First-principles data

Ge₂SnMgO₄ (P4mm, No. 99), 1.5 GPa by rVV10 -> volume 15.4 Å³/atom
Ge₃CO₈ (C2, No. 5) by SevenNet-0+D3(BJ) (machine-learned potential) -> volume 12.4 Å³/atom
Mo₂Ni₃P (P6₃/mmc, No. 194), (10-10) biaxial strain, ε = -1.5% by SevenNet-l3i5 (machine-learned potential) -> volume 11.9 Å³/atom
molybdenum sulfoselenide (P-3m1, No. 164), (0001) biaxial strain, ε = +1.2% by PET-MAD-S 1.6+D3(BJ) (machine-learned potential) -> volume 19.7 Å³/atom
NbZrAlN₃ (I4mm, No. 107) by DFT (PBE) -> volume 10.6 Å³/atom
TiSn3S8 (R-3m), +1% uniaxial strain along [1-100] by SevenNet-l3i5 (machine-learned potential) -> volume 23.6 Å³/atom
Sc₂InAlO₆ (R3, No. 146), R3-type order, 23% pairs of dissimilar atoms by DFT (LDA) -> volume 10.8 Å³/atom
Ba3SrTa2O9 (P-3m1), -1% biaxial strain in the (11-20) plane by SevenNet-l3i5 (machine-learned potential) -> volume 15.9 Å³/atom; vs measured: unstrained Ba3SrTa2O9 (P63/mmc): volume 16.34 Å³/atom (diffraction)
cubic Ti₃Sb by DFT (PBE) -> volume 17.8 Å³/atom; vs measured: volume 17.76 Å³/atom (diffraction)
Sr₂FeTaO₆ (P4/mmm, No. 123), uniaxial strain ε = +1.6% along [100] by DFT (PBEsol) (remark: doubtful) -> volume 12.4 Å³/atom; vs measured: unstrained Sr2FeTaO6 (P21/c): volume 12.57 Å³/atom (diffraction)
In₃AsSb₂ (P3m1, No. 156), (0001) biaxial strain, ε = +0.5% by DFT (PBEsol) -> volume 32.7 Å³/atom
W₃ReS₈ (P-6m2, No. 187) by GFN1-xTB (tight binding) (remark: doubtful: it relaxed to a cell whose proportions differ from the given one's by over 8%) -> volume 17.2 Å³/atom